DFT results

Task: estimate the HSE result for calcium gallate in Cmcm.
Answer: calculated band gap E_g 4.36 eV

Q: What does GW (G0W0 from r2SCAN) give for cesium lithium sulfate in Pnma?
A: The calculated band gap E_g is 8.94 eV.

Task: estimate the HSE result for KF in Fm-3m.
Answer: calculated band gap E_g 8.39 eV
In experiments on KF (Fm-3m), the band gap is 11.0 eV (NaCl structure, approximate value).

Task: estimate the HSE result for Sr3CrN4 in Pbca.
Answer: calculated band gap E_g 2.55 eV

Q: What does HSE give for AcSBr in F-43m?
A: The calculated band gap E_g is 4.23 eV.

Task: estimate the HSE result for BeCuSeI in P4̄m2.
Answer: calculated band gap E_g 2.53 eV

Q: What does r²SCAN give for titanium silicon carbide in P6₃/mmc?
A: The calculated band gap E_g is 0.00 eV.
As measured, Ti3SiC2 (P63/mmc) has a band gap of 0 eV (a metal, no gap).

Task: estimate the r²SCAN result for Na2CdS2 in P-3m1.
Answer: calculated band gap E_g 2.11 eV

Task: estimate the r²SCAN result for Th₃YN₅ in P3m1.
Answer: calculated band gap E_g 1.54 eV

Task: estimate the r²SCAN result for NiCuBa₂N₂ in P2₁/c.
Answer: calculated band gap E_g 0.00 eV

Task: estimate the r²SCAN result for RhOsLa₂Ge₂ in P4̄m2.
Answer: calculated band gap E_g 0.00 eV

Q: What does DD-r2SCANH with spin-orbit coupling give for Al₂CdTe₄ in I4̄2m?
A: The calculated band gap E_g is 2.29 eV.